Q: What does PBEsol give for Cr2NCl (No. 156) (remark: doubtful)?
A: The mean atomic volume is 12.2 Å3/atom.

Task: estimate the PBE result for ferric chloride (No. 221) (at a pressure of 4 GPa).
Answer: mean atomic volume 24.9 Å3/atom
When FeCl3 (R-3) at ambient pressure is measured, the volume is 23.04 Å³/atom (diffraction).

Q: What does r2SCAN give for fluorite-type lutetium dihydride (No. 225)?
A: The mean atomic volume is 10.4 Å3/atom.
As measured, LuH2 (Fm-3m) has a volume of 10.62 Å³/atom (diffraction).

Q: What does PBE+D3 give for β-silicon nitride?
A: The mean atomic volume is 10.5 Å3/atom.
In the lab, it shows a volume of 10.40 Å³/atom (295 K, diffraction).

Task: estimate the GFN1-xTB (tight binding) result for NbTi5C2N2 (No. 5).
Answer: mean atomic volume 10.6 Å3/atom

Task: estimate the PET-MAD-S 1.6+D3(BJ) (machine-learned potential) result for In5GaP2Sb4 (Cm) (+2% biaxial strain in the (001) plane).
Answer: mean atomic volume 31.0 Å3/atom

Task: estimate the PET-OMat-S (machine-learned potential) result for Ba2AuSbS4 (No. 47).
Answer: mean atomic volume 29.7 Å3/atom

Q: What does PBE give for ZrTiV2Si4 (No. 25)?
A: The mean atomic volume is 15.1 Å3/atom.

Q: What does MACE-MPA-0 (machine-learned potential) give for Fe2CoPd (No. 123) (-0.8% strain applied along the [100] axis)?
A: The mean atomic volume is 12.9 Å3/atom.

Task: estimate the PBEsol result for Mn2Fe2CoNi3 (No. 99) (+3% isotropic strain within the (001) plane).
Answer: mean atomic volume 10.8 Å3/atom

Task: estimate the PBE result for CoAu2InSb (No. 156).
Answer: mean atomic volume 21.5 Å3/atom

Task: estimate the SevenNet-0 (machine-learned potential) result for SnGeSi2O8 (P2/m).
Answer: mean atomic volume 9.6 Å3/atom